Calculated properties

Formula, Space group, Case, Functional, Remark, Result, lab value
Al3AsSb2, Cm, -, r2SCAN meta-GGA, -, average electron effective mass 0.14 m0, -
La-Bi compound La5Bi3, P6_3/mcm, -, revTPSS, -, electronic density of states near the Fermi level (within about 0.4 eV) 1.004 states/eV per atom, -
hafnium zirconium titanium sulfide Hf2ZrTiS8, I-42m, -, DFT (PBEsol), -, mean atomic volume 20 Å3/atom, -
GeTi3O8, P312, "-4.5% uniaxial strain along [0001], other dimensions held", r2SCAN meta-GGA, -, lowest q = 0 optical phonon frequency ν_opt (minus sign if imaginary) -74.39 cm^-1, -
NbCrAs2Cl2, P2/m, -, DFT-LDA, -, net magnetization 0.0 μB/atom, -
gold vanadium oxide AuVO2, R-3m, -, MACE-MPA-0 (machine-learned potential), -, lowest q = 0 optical phonon frequency ν_opt (minus sign if imaginary) 25.66 cm^-1, -
Cu-Co-Pt-Ni compound CuCoPtNi, Pmmm, -, DFT-LDA, -, E_f 0.0 eV per atom, -
hafnium vanadium tantalum nitride HfV2TaN4, P3m1, -, PET-OMAD-S (machine-learned potential), -, mean atomic volume 10 Å3/atom, -
In4O4SeS, P-6m2, ε_biax = +1% in the (0001) plane, DFT-LDA, -, strain-induced change in total energy 1.782 meV/atom; mean in-plane normal stress in the tension-positive convention 2.042 GPa, -
rubidium molybdenum oxide RbMo2O6, Fd-3m, -, DFT-LDA, -, mean atomic volume 15 Å3/atom, -
AlBNP, R3m, -, DFT (PBEsol), -, a 3.159 Å; unit cell dimension c 15.89 Å; mass per unit volume 3.003 g/cm3; ⟨d_NN⟩ 1.766 Å, -
simple cubic Sn, -, -, DFT (PBE), -, mean atomic volume 29 Å3/atom, "Sn (I41/amd): volume 27.06 Å³/atom (298 K, diffraction)"
Co-Cu compound Co3Cu2, Immm, uniaxial strain ∥ [100]: -1.6%, DFT-LDA, -, net magnetization 0.9 μB/atom, -
sodium lanthanum molybdenum oxide NaLaMo2O8, I-4, under 4 GPa pressure, PBEsol+U, -, computed electronic band gap 3.4 eV, -
Co2NiSn2S2, C2/m, -2.25% biaxial strain in the (001) plane, MACE-MPA-0 (machine-learned potential), -, mean atomic volume 15 Å3/atom, -
hafnium zirconium titanium nitride HfZrTiN3, P-6m2, ε_biax = +1% in the (0001) plane, DFT (PBE), -, electronic density of states near the Fermi level (within about 0.4 eV) 0.297 states/eV per atom; strain-induced change in total energy 3.949 meV/atom; mean in-plane normal stress in the tension-positive convention 5.815 GPa, -
LaB3O6, C2, -, MACE-MPA-0 (machine-learned potential), without LO-TO splitting, highest phonon wavenumber at q = 0 (without LO–TO splitting) 1380 cm^-1, -
Ag3Ca3PAs2, P-6, ε_biax = +1.2% in the (0001) plane, r2SCAN+D3(BJ)-ATM, -, computed electronic band gap 0.0 eV, -
ordered Ge0.25Si0.75O2, C2, ε_biax = +2.4% in the (001) plane, SCAN, -, average electron effective mass 0.60 m0, -
4H-GeC, -, -, PBEsol+D3(BJ), -, mean atomic volume 12 Å3/atom, -
lead zinc telluride Pb3ZnTe4, Cmmm, -, r2SCAN meta-GGA, -, E_f -0.4 eV per atom, -
AuSbAsCl, P3m1, under 2 GPa pressure, DFT-LDA, -, mean atomic volume 21 Å3/atom, -
hafnium tungsten chromium nitride Hf2WCrN2, P4mm, -, DFT (PBE), -, mass per unit volume 13.63 g/cm3; ⟨d_NN⟩ 2.174 Å; a 3.157 Å; unit cell dimension c 7.590 Å; mean bond length between the Hf site and its 5 nearest neighbours 2.246 Å, -
MgBaLi2P2O8, P-3m1, -, DFT (PBEsol), -, computed electronic band gap 5.0 eV, -
InGaAl2N4, P-42m, -1.6% uniaxial strain along [001], DFT (PBEsol), -, a 4.589 Å; unit cell dimension c 4.473 Å; mass per unit volume 5.192 g/cm3; ⟨d_NN⟩ 1.942 Å; shortest Al nearest-neighbour distance 1.911 Å; longest Al–X distance (X = first-shell neighbor) 1.911 Å, -
Co-Ni-Al compound CoNiAl2, P4/mmm, ε_biax = +1.2% in the (100) plane, LAK, -, electronic density of states near the Fermi level (within about 0.2 eV) 0.508 states/eV per atom; avg. Fermi velocity v_F 4.020 10⁵ m/s, -
scandium gallium nitride Sc5GaN6, P2/m, using the Sc5InN6 cell parameters, RPBE, -, average electron effective mass 0.28 m0, -
Cd2MgSTe2, Imm2, -, PET-OMat-S (machine-learned potential), -, bulk modulus B_0 40 GPa, -
cerium cadmium tin oxide Ce2CdSnO6, R3, -, DFT (PBEsol), without LO-TO splitting, highest phonon wavenumber at q = 0 (without LO–TO splitting) 613 cm^-1, -
CdMg3Ge2Si2N8, P1, using the Mg3ZnGe2Si2N8 cell parameters, r2SCAN meta-GGA, -, average electron effective mass 0.32 m0, -
ordered Hg0.8Zn0.2Te, I-4m2, ε_biax = +2.25% in the (110) plane, DFT (PBE), -, strain-induced change in total energy 3.921 meV/atom; mean in-plane normal stress in the tension-positive convention 0.800 GPa, -
aluminum germanide Al3Ge2, P4/mbm, -, PET-OMat-S (machine-learned potential), -, E_f 0.2 eV per atom, -